Calculated properties

vdW-DF-cx gives gamma titanium aluminide a density of states within about 0.2 eV of the Fermi level of 0.895 states/eV per atom, a mean Fermi velocity of 3.730 10⁵ m/s, a Drude plasma energy (mean over directions) of 4.897 eV, a Drude plasma energy (in the basal plane) of 5.079 eV, a Drude plasma energy (along c) of 4.512 eV and a resistivity times mean free path, ρλ (mean over directions) of 8.708 10⁻¹⁶ Ω m².
PW91 predicts that LiCd (Fd-3m, cubic) (in the LiAl lattice) has a density of states within about 0.2 eV of the Fermi level of 0.299 states/eV per atom and a mean Fermi velocity of 10.96 10⁵ m/s.
DFT (PBEsol) gives Fe2ZrSi2 (I4/mmm, tetragonal) a density of states within about 0.2 eV of the Fermi level of 0.762 states/eV per atom, a shear modulus (Hill average) of 94.14 GPa, a Young's modulus (Hill average) of 243.8 GPa, an elastic constant C11 of 300.6 GPa, an elastic constant C12 of 133.6 GPa and an elastic constant C13 of 156.3 GPa.
vdW-DF-cx gives L21 ScNi2Sn a density of states within about 0.2 eV of the Fermi level of 0.621 states/eV per atom and a mean Fermi velocity of 3.732 10⁵ m/s.
PBE+rVV10L predicts that ordered Ta0.4Nb0.6 (R-3m, rhombohedral) (in the Ta2Mo3 lattice) has a density of states within about 0.2 eV of the Fermi level of 1.201 states/eV per atom.
DFT (PBE) gives A15 Mo3Ge (Pm-3n) (remark: doubtful) a density of states within about 0.2 eV of the Fermi level of 0.442 states/eV per atom.
DFT (PBEsol) gives TiP-type zirconium monoarsenide a density of states within about 0.2 eV of the Fermi level of 0.301 states/eV per atom.
r2SCAN meta-GGA gives A7 antimony (at 0.5 GPa) (remark: doubtful) a density of states within about 0.2 eV of the Fermi level of 0.072 states/eV per atom.
r2SCAN meta-GGA predicts that ZrNbSi (P3m1, trigonal) has a density of states within about 0.2 eV of the Fermi level of 0.593 states/eV per atom, a mean Fermi velocity of 4.702 10⁵ m/s, a shear modulus (Hill average) of 41.97 GPa, a Young's modulus (Hill average) of 113.0 GPa, an elastic constant C11 of 182.3 GPa and an elastic constant C12 of 76.87 GPa.
DFT-LDA gives Li (Im-3m) (+0.8% biaxial strain in the (001) plane) a density of states within about 0.2 eV of the Fermi level of 0.475 states/eV per atom, a mean Fermi velocity of 8.234 10⁵ m/s, a Drude plasma energy (mean over directions) of 6.854 eV, a Drude plasma energy (in the basal plane) of 6.847 eV, a Drude plasma energy (along c) of 6.866 eV and a resistivity times mean free path, ρλ (mean over directions) of 8.952 10⁻¹⁶ Ω m². In experiments on unstrained Li (Im-3m), the plasma energy is 6.4 eV (by fitting optical data) and the plasma energy is 6.4 eV (Drude fit to optical data).
DFT (PBEsol) predicts that half-Heusler MgPtSb (F-43m, cubic) has a density of states within about 0.2 eV of the Fermi level of 0.411 states/eV per atom, a mean Fermi velocity of 8.028 10⁵ m/s, a shear modulus (Hill average) of 37.58 GPa, a Young's modulus (Hill average) of 100.5 GPa, an elastic constant C11 of 147.1 GPa and an elastic constant C12 of 80.13 GPa.
MS2 gives LuH2 (lutetium dihydride) (Fm-3m, cubic) (in the LaH2 lattice) a density of states within about 0.2 eV of the Fermi level of 0.252 states/eV per atom and a mean Fermi velocity of 6.229 10⁵ m/s.